Crystal	Symmetry	System	Method	Remark	Result	experiment
ZnO	P42/mnm	-	PBE+D3(BJ)	-	bulk modulus B_0 127 GPa	ZnO (wurtzite, P63mc): bulk modulus 142.4 GPa
Pt2Mo-type MoNi2	-	+2% biaxial strain in the (001) plane	DFT-PBE	-	volume per atom 12.6 Å³ per atom	-
Cu3Au-type Cu3Pd	-	-	DFT-PBEsol	-	density 10.08 g/cm^3; average nearest-neighbor distance 2.586 Å; unit-cell parameter a 3.657 Å; ⟨d⟩ from the Pd site to its 12 NNs 2.586 Å	a = 3.7 Å (L1_2 (AuCu3 type), composition approximate)
As2Ga2InP	P3m1, No. 156	-	PET-OMat-S (machine-learned potential)	-	formation energy -0.27 eV atom⁻¹	-
willemite-II Si3N4	I-43d	-	DFT-PBEsol	without LO-TO splitting	ω_max(Γ) 920 cm-1	Si3N4 (P63/m): highest zone-centre phonon 1047 cm⁻¹ (Raman)
CoF3 (cobaltic fluoride)	R-3c, No. 167	+5.4% shear strain between [11-20] and [0001]	DFT-PBE	doubtful	average DOS within approximately ±0.2 eV of the Fermi level 0.869 states/eV per atom	-
NbMo7N8	P3m1	-	MACE-MPA-0 (machine-learned potential)	-	c44 170.6 GPa; Poisson's ratio (Hill) 0.319; longitudinal sound velocity v_l (polycrystalline) 7.943 km s⁻¹; S-wave velocity of the polycrystalline material 4.096 km s⁻¹; θ_D from the mean sound velocity 631.4 K	-
Fe2Ni2Pd3Pt	Pmm2, No. 25	-	SevenNet-l3i5 (machine-learned potential)	-	bulk modulus B_0 173 GPa	-
HfMo2N6Ti2Zr	Pm, No. 6	+2% biaxial strain in the (001) plane	DFT-r2SCAN	-	unit-cell parameter a 5.526 Å; cell parameter along the b axis 3.129 Å; lattice parameter c 7.516 Å; density 8.196 g/cm^3; average nearest-neighbor distance 2.122 Å; smallest first-neighbour distance of zirconium 2.179 Å	-
As4Ga3In2P	R3m, No. 160	-	PBE+D3	doubtful: it includes the strain energy of another functional's geometry	formation energy -0.30 eV atom⁻¹	-
AlB2-type scandium diboride	P6/mmm, No. 191	at 12 GPa	DFT-PBE	-	volume per atom 9.5 Å³ per atom	ScB2 (P6/mmm) at ambient pressure: volume 10.08 Å³/atom (diffraction)
SbSI (antimony sulphoiodide)	Pnma, No. 62	-1% biaxial strain in the (001) plane	MACE-MPA-0+D3(BJ) (machine-learned potential)	-	volume per atom 29.4 Å³ per atom	unstrained SbSI (Pnma): volume 29.49 Å³/atom (diffraction)
delta3-molybdenum mononitride	-	+2% biaxial strain in the (0001) plane	PET-OMAD-S (machine-learned potential)	-	ΔE vs. the undeformed cell 12.38 meV per atom; ⟨σ_∥⟩ (tension positive) 9.781 GPa	-
NbWMo2Si8	I-4m2	-	DFT-PBE	-	volume per atom 13.9 Å³ per atom	-
PtTe2 (platinum ditelluride)	-	nanosheet	DFT-PBE	-	valence band maximum below the vacuum level 4.78 eV	-
AlInTe3	P6_3/mmc, No. 194	-	SevenNet-0 (machine-learned potential)	-	min. optical phonon freq. at Γ (imag. as negative) -31.70 cm-1	-
SnGe2Te3	I4/mmm	at 1.5 GPa	DFT-PBEsol	doubtful: the gap is so narrow that the bands may be crossed or inverted	theoretical direct band gap 0.024 eV	-
B2 osmium monosilicide	-	+4.5% shear strain between [110] and [001]	DFT-PBEsol	doubtful	average DOS within approximately ±0.2 eV of the Fermi level 0.128 states/eV per atom; ΔE vs. the undeformed cell 6.829 meV per atom	-
TiW6	Fmmm	+2.4% biaxial strain in the (001) plane, other dimensions held	EAM (force field)	-	ΔE vs. the undeformed cell 33.77 meV per atom; ⟨σ_∥⟩ (tension positive) 13.14 GPa	-
HfGeO4	C2/m	-	rSCAN	-	theoretical direct band gap 4.498 eV	-
GeSnV6	Pm-3, No. 200	-1.5% biaxial strain in the (001) plane	SevenNet-0 (machine-learned potential)	-	volume per atom 14.3 Å³ per atom	-
CN3NbW3	P3m1, No. 156	-	PET-MAD-S 1.6 (machine-learned potential)	-	c44 109.9 GPa	-
cubic perovskite NbO3Sr	Pm-3m, No. 221	-0.5% uniaxial strain along [110]	DFT-PBE	-	min. optical phonon freq. at Γ (imag. as negative) 83.01 cm-1	-
NiPt	P3m1	+0.8% biaxial strain in the (11-20) plane	PET-OMat-S (machine-learned potential)	-	ΔE vs. the undeformed cell 1.935 meV per atom; ⟨σ_∥⟩ (tension positive) 2.850 GPa	-
In3Li	Pm-3m, No. 221	on the lattice of YIn3	PET-OMAD-S (machine-learned potential)	-	longitudinal sound velocity v_l (polycrystalline) 2.723 km s⁻¹; S-wave velocity of the polycrystalline material 1.324 km s⁻¹; θ_D from the mean sound velocity 154.0 K	-
Al2AsGa2Sb3	R3m, No. 160	-1.5% uniaxial strain along [0001]	PET-OMat-S (machine-learned potential)	-	volume per atom 28.1 Å³ per atom	-
AlGa2InO6	Cm, No. 8	+1.6% biaxial strain in the (001) plane, other dimensions held	DFT-r2SCAN	-	theoretical direct band gap 2.827 eV	-
NiPd4Pt3Si8	Pm, No. 6	+3% uniaxial strain along [100]	DFT-r2SCAN	-	average DOS within approximately ±0.4 eV of the Fermi level 0.242 states/eV per atom	-
AlN4ScY2	R-3m, No. 166	-	DFT-PBE	-	bulk modulus B_0 180 GPa	-
hexagonal-diamond germanium	P6_3/mmc, No. 194	-1.5% uniaxial strain along [11-20]	GFN1-xTB (tight binding)	without LO-TO splitting	ω_max(Γ) 237 cm-1	unstrained Ge (4-layer polytype, P63/mmc): highest zone-centre phonon 299 cm⁻¹ (powder, Raman)
CaC6	Pm-3m	-	MS2	-	volume per atom 8.9 Å³ per atom	-
BiSbI6	-	sheet, +1.6% biaxial strain in its plane	DFT-PBEsol	-	ΔE vs. the undeformed cell 1.267 meV per atom; average in-plane stress (tensile positive) 0.222 N/m	-